First-principles data

gallium nitride was studied in DFT-PBEsol, where its a equals 3.183 Å, its c-axis lattice parameter equals 5.186 Å, its theoretical density equals 6.112 g/cm3, its mean nearest-neighbor separation equals 1.946 Å and its shortest nearest-neighbor distance equals 1.946 Å. Measurements on it find a = 3.18, c = 5.17 Å (hexagonal, 300 K) and a density of 6.1 g/cm³ (298 K).
Sb_S (next to 3 Hg and 1 Zn) in ordered Cd₀.₂₅Hg₀.₂₅Zn₀.₅S [R3m, No. 160] (substitution level 1/16) was studied in DFT-PBEsol, where its a equals 3.950 Å, its c-axis lattice parameter equals 39.94 Å, its mean distance between the dopant and its 4 nearest neighbours equals 2.629 Å and its atomic volume change ΔΩ/Ω_0 equals 1.922 %.
Within DFT (r2SCAN), TaWSi4 [Cmmm] is found to have an a of 4.582 Å, a lattice parameter b of 7.958 Å and a c-axis lattice parameter of 4.583 Å.
Within DFT-PBE, Be_Ga in gallium arsenide (substitution level 1/16) is found to have an a of 5.727 Å, a mean distance between the dopant and its 4 nearest neighbours of 2.298 Å and an atomic volume change ΔΩ/Ω_0 of -2.076 %.
Ag₃Li [Pm3̄m, No. 221] was studied in DFT (r2SCAN), where its a equals 4.042 Å, its theoretical density equals 8.309 g/cm3, its mean nearest-neighbor separation equals 2.858 Å and its mean Ag–neighbor distance (12 nearest neighbors) equals 2.858 Å.
Within PBE+D3(BJ), MoSeTe [P2₁/m, No. 11] is found to have an a of 6.284 Å, a lattice parameter b of 3.279 Å, a c-axis lattice parameter of 13.10 Å, a theoretical density of 7.548 g/cm3, a mean nearest-neighbor separation of 2.599 Å and a lattice parameter β (conventional cell) of 99.34 degrees.
Within DFT (r2SCAN), Zr_Sc in B2 RuSc (with 25% zirconium) is found to have an a of 3.208 Å, a mean distance between the dopant and its 8 nearest neighbours of 2.778 Å and an atomic volume change ΔΩ/Ω_0 of 1.334 %.
Within DFT-PBE, SnCO₄ [I4̄, No. 82] is found to have an a of 4.842 Å, a c-axis lattice parameter of 6.725 Å, a theoretical density of 4.101 g/cm3, a mean nearest-neighbor separation of 1.504 Å and a shortest nearest-neighbor distance of 1.404 Å.
Within DFT-PBE, WTa₃N₄ [P6̄m2, No. 187] is found to have an a of 2.940 Å and a c-axis lattice parameter of 11.54 Å.
C_Si (site 2 of 2) in silicon-XII (biaxial ε_∥ = -1% on (0001), 6.25% C) was studied in DFT-PBEsol, where its a equals 9.275 Å, its c-axis lattice parameter equals 5.459 Å, its mean distance between the dopant and its 4 nearest neighbours equals 2.001 Å and its atomic volume change ΔΩ/Ω_0 equals -3.235 %.
Zn_Mn in Al₅Mn₂ [P4/mbm, No. 127] (with 25% zinc) was studied in DFT-PBE, where its a equals 8.865 Å, its c-axis lattice parameter equals 2.730 Å, its mean distance between the dopant and its 12 nearest neighbours equals 2.780 Å and its atomic volume change ΔΩ/Ω_0 equals 2.920 %.
GeSi₂N₄ [P2₁/m, No. 11] was studied in DFT-PBEsol, where its a equals 7.766 Å, its lattice parameter b equals 2.976 Å, its c-axis lattice parameter equals 7.805 Å and its lattice parameter β (conventional cell) equals 119.6 degrees.
Zn₅CdO₆ [R3, No. 146] was studied in DFT-PBEsol, where its a equals 5.717 Å and its c-axis lattice parameter equals 15.89 Å.
Within DFT (r2SCAN), ordered Cd₀.₅Hg₀.₅BeS₂ [P3m1, No. 156] is found to have an a of 3.751 Å, a c-axis lattice parameter of 12.92 Å, a theoretical density of 4.844 g/cm3, a mean nearest-neighbor separation of 2.243 Å and a mean Be–neighbor distance (4 nearest neighbors) of 2.213 Å.
Within DFT-PBEsol, Ge_Al (site 1 of 3) in alumina [R3̄, No. 148] (with 6.25% germanium) is found to have an a of 4.859 Å, a c-axis lattice parameter of 13.52 Å, a mean distance between the dopant and its 6 nearest neighbours of 2.048 Å and an atomic volume change ΔΩ/Ω_0 of 2.396 %.
Within r2SCAN+D3(BJ), WMoSe3Te [P3m1] is found to have an a of 3.355 Å and a c-axis lattice parameter of 13.32 Å.
Within DFT (r2SCAN), Ge_As in AlIn₂P₂As [P3m1, No. 156] (substitution level 1/4) is found to have an a of 4.097 Å, a c-axis lattice parameter of 10.22 Å, a mean distance between the dopant and its 4 nearest neighbours of 2.588 Å and an atomic volume change ΔΩ/Ω_0 of -0.071 %.
P_Ge in ordered TiPtGe₀.₅Si₀.₅ [P4̄m2, No. 115] (substitution level 1/4) was studied in DFT-PBE, where its a equals 4.189 Å, its c-axis lattice parameter equals 5.929 Å, its mean distance between the dopant and its 4 nearest neighbours equals 2.557 Å and its atomic volume change ΔΩ/Ω_0 equals -0.667 %.
HgZn7S6Se2 [Cm] was studied in DFT-PBE, where its a equals 26.73 Å, its lattice parameter b equals 3.935 Å and its c-axis lattice parameter equals 6.850 Å.
LiSbSe₂ [P2₁/m, No. 11] was studied in DFT-PBE, where its a equals 5.796 Å, its lattice parameter b equals 5.745 Å, its c-axis lattice parameter equals 5.949 Å and its lattice parameter β (conventional cell) equals 92.17 degrees.
Within DFT-PBEsol, NiIrRuSi₆ [Imm2, No. 44] is found to have an a of 3.868 Å, a lattice parameter b of 5.684 Å, a c-axis lattice parameter of 11.73 Å, a theoretical density of 6.701 g/cm3, a mean nearest-neighbor separation of 2.364 Å and a shortest nearest-neighbor distance of 2.341 Å.
ordered Si₀.₅Ge₀.₅ [Imm2, No. 44] (+1.2% biaxial strain in the (110) plane) was studied in DFT-PBEsol, where its a equals 3.915 Å, its lattice parameter b equals 3.963 Å and its c-axis lattice parameter equals 5.604 Å.
Within DFT-PBEsol, N_C in niobium carbide [I4/mmm, No. 139] (1-in-16 doping, with +1.6% equibiaxial strain parallel to (001)) is found to have an a of 3.196 Å, a c-axis lattice parameter of 4.424 Å, a mean distance between the dopant and its 6 nearest neighbours of 2.305 Å and an atomic volume change ΔΩ/Ω_0 of -0.008 %.
Ga substituting for Si in CrB-type CaSi [Cmcm] (12.5% Ga) was studied in DFT-PBEsol, where its a equals 4.470 Å, its lattice parameter b equals 10.71 Å, its c-axis lattice parameter equals 3.912 Å, its mean distance between the dopant and its 2 nearest neighbours equals 2.485 Å and its atomic volume change ΔΩ/Ω_0 equals 1.423 %.
Within DFT-PBEsol, Sn₂AuCoHf₂ [R3m, No. 160] is found to have an a of 4.389 Å, a c-axis lattice parameter of 21.49 Å, a theoretical density of 11.81 g/cm3, a mean nearest-neighbor separation of 2.593 Å and a shortest nearest-neighbor distance of 2.474 Å.
Within DFT-PBE, Bi₂YO₄Cl [P4/mmm, No. 123] is found to have an a of 3.895 Å and a c-axis lattice parameter of 9.084 Å. When it is measured, a = 3.849, c = 8.885 Å (powder X-ray diffraction).
Within PBE+D3(BJ), ordered MoS₀.₅Se₁.₅ [P3m1, No. 156] is found to have an a of 3.244 Å and a c-axis lattice parameter of 25.12 Å.
Al₅InN₃P₃ [P1, No. 1] was studied in DFT-PBEsol, where its a equals 3.484 Å, its lattice parameter b equals 6.728 Å, its c-axis lattice parameter equals 8.583 Å, its theoretical density equals 3.428 g/cm3, its mean nearest-neighbor separation equals 2.076 Å and its mean In–neighbor distance (4 nearest neighbors) equals 2.326 Å.
Within DFT-PBEsol, Zn substituting for Ge in TaGe2 [P6222] (16.7% Zn) is found to have an a of 4.914 Å, a c-axis lattice parameter of 6.782 Å, a mean distance between the dopant and its 10 nearest neighbours of 2.769 Å and an atomic volume change ΔΩ/Ω_0 of -0.490 %.
Within DFT-PBEsol, ordered Cd₀.₇₅Hg₀.₂₅Te [Cm, No. 8] is found to have an a of 17.02 Å, a lattice parameter b of 4.594 Å, a c-axis lattice parameter of 7.942 Å, a theoretical density of 6.336 g/cm3, a mean nearest-neighbor separation of 2.812 Å and a lattice parameter β (conventional cell) of 117.8 degrees.
Within DFT-PBEsol, ordered Sn₀.₅Ge₀.₅Sb₂Te₄ [P1̄, No. 2] is found to have an a of 4.297 Å, a lattice parameter b of 7.424 Å and a c-axis lattice parameter of 13.23 Å.
Within DFT-PBE, Ni_Zn in ordered Mg₀.₅Zn₀.₅O [R3m, No. 160] (substitution level 1/7) is found to have an a of 3.259 Å, a c-axis lattice parameter of 15.97 Å, a mean distance between the dopant and its 4 nearest neighbours of 1.998 Å and an atomic volume change ΔΩ/Ω_0 of -0.297 %.